Fe4MnTa (P63mc)
functional: SevenNet-0 (machine-learned potential)
enthalpy of formation: -0.13 eV atom⁻¹

Sc2GeSnO7 (Cm)
functional: DFT-LDA
cell volume per atom: 12.9 Å³/atom

TaSn2WS8 (P3m1)
functional: DFT-LDA
remark: doubtful: it includes the strain energy of another functional's geometry
enthalpy of formation: -0.61 eV atom⁻¹

TiPbCSe (R3m), (0001) biaxial strain, ε = -1.5%
functional: rev-vdW-DF2
a: 3.741 Å
lattice constant c: 23.85 Å
density ρ: 5.963 g/cm³
average nearest-neighbor distance ⟨d_NN⟩: 2.156 Å
smallest first-neighbour distance of titanium: 1.851 Å
largest Ti–ligand distance in the first coordination shell: 1.851 Å

NbTaLi2O6 (R-3), (0001) biaxial strain, ε = -0.8%
functional: TPSS
conduction-band effective mass: 0.62 mₑ

TaNb2HfC4 (R3m), at the lattice parameters of HfNb2VC4
functional: DFT (PBEsol)
calculated band gap: 0.00 eV

ZrGeSi2O8 (P3), 2 GPa
functional: r2SCAN meta-GGA
a: 5.109 Å
lattice constant c: 9.279 Å
density ρ: 2.755 g/cm³
average nearest-neighbor distance ⟨d_NN⟩: 1.649 Å
smallest first-neighbour distance of zirconium: 1.947 Å
largest Zr–ligand distance in the first coordination shell: 1.954 Å

Cs3RbF4 (Cmmm)
functional: PET-MAD-S 1.6 (machine-learned potential)
Voigt–Reuss–Hill shear modulus: 12.61 GPa
Hill Young's modulus E_H: 32.43 GPa

In4Au (Ccce)
functional: MACE-MPA-0 (machine-learned potential)
cell volume per atom: 25.7 Å³/atom

Sn2ZnCdO6 (R3)
functional: PBE+D3(BJ)
conduction-band effective mass: 0.18 mₑ

Sn2CaBaO6 (P4/mmm)
functional: r2SCAN meta-GGA
cell volume per atom: 13.6 Å³/atom

Fe3Ca2O5 (C2/m)
functional: r2SCAN meta-GGA
largest atomic spin magnetic moment: 3.540 μ_B

YbGePCl (R3m), at the lattice parameters of YbGeAsCl
functional: rev-vdW-DF2
average nearest-neighbor distance ⟨d_NN⟩: 2.647 Å
mean P-site bond distance (CN = 6): 2.734 Å

WAsO5 (Pnma), at the lattice parameters of WPO5
functional: DFT (PBEsol)
average nearest-neighbor distance ⟨d_NN⟩: 1.724 Å
mean As-site bond distance (CN = 4): 1.686 Å

TiWS2Te2 (P-6m2), at 1 GPa
functional: rev-vdW-DF2
D(E) averaged from about 0.2 eV below to about 0.2 eV above E_F: 0.741 states/eV per atom

ZnTiSr2O6 (P4/mmm)
functional: DFT (PBE)
remark: doubtful: it includes the strain energy of another functional's geometry
enthalpy of formation: -2.28 eV atom⁻¹

Se (Pmma)
functional: PET-OMAD-S (machine-learned potential)
cell volume per atom: 21.8 Å³/atom
experiment: Se (P21/c): volume = 28.47 Å³/atom (173 K, diffraction)

ZrReS2Te2 (P-6m2)
functional: DFT (PBE)
net spin moment: 0.05 Bohr magnetons per atom

IrPt3Ge4 (Pm)
functional: PET-OMat-S (machine-learned potential)
Voigt–Reuss–Hill shear modulus: 54.03 GPa
Hill Young's modulus E_H: 144.2 GPa

AgLaSTe (P21/c), (010) biaxial strain, ε = -1.6%
functional: DFT (PBE)
largest La–ligand distance in the first coordination shell: 3.034 Å
ε_zz (z normal to the (010) plane): 1.403 %

GdLuO3 (P3m1)
functional: HSE03
net spin moment: 1.40 Bohr magnetons per atom

MoWS2Se2 (P-6m2), (0001) biaxial strain, ε = -0.5%
functional: PET-OMAD-S+D3(BJ) (machine-learned potential)
cell volume per atom: 17.4 Å³/atom

PbSi2 (P3m1)
functional: DFT (PBE)
D(E) averaged from about 0.2 eV below to about 0.2 eV above E_F: 0.096 states/eV per atom

BiMn2I (P3m1)
functional: PBE+U
largest atomic spin magnetic moment: 4.523 μ_B

alpha-Cr
functional: DFT-LDA
remark: doubtful
incompressibility: 301 GPa
experiment: bulk modulus = 161.87 GPa (cubic, 298 K)

NbTl3S2Se2 (Fmm2), (001) biaxial strain, ε = -3.6%
functional: PET-MAD-S 1.6 (machine-learned potential)
cell volume per atom: 28.8 Å³/atom

Sn2Cu3Ni3 (Pmm2), (001) biaxial strain, ε = +1%
functional: DFT (PBE)
largest Cu–ligand distance in the first coordination shell: 2.848 Å

MnP-type CrP (Pnma), -4.5% biaxial strain in the (100) plane
functional: DFT (PBE)
largest Cr–ligand distance in the first coordination shell: 2.342 Å
ε_zz (z normal to the (100) plane): 3.733 %

Al2GaAs3 (P3m1), uniaxial strain ∥ [1-100]: -1.6%
functional: DFT (PBEsol)
conduction-band effective mass: 0.08 mₑ

WTaO4 (P-421m)
functional: r2SCAN meta-GGA
cell volume per atom: 11.5 Å³/atom

cubic BiLi3 (Fm-3m), uniaxial strain ∥ [111]: -2.25%
functional: revPBE
conduction-band effective mass: 0.34 mₑ

Ni (Fm-3m)
functional: WC
net spin moment: 0.60 Bohr magnetons per atom
experiment: saturation moment per atom = 0.606 μB (at absolute zero)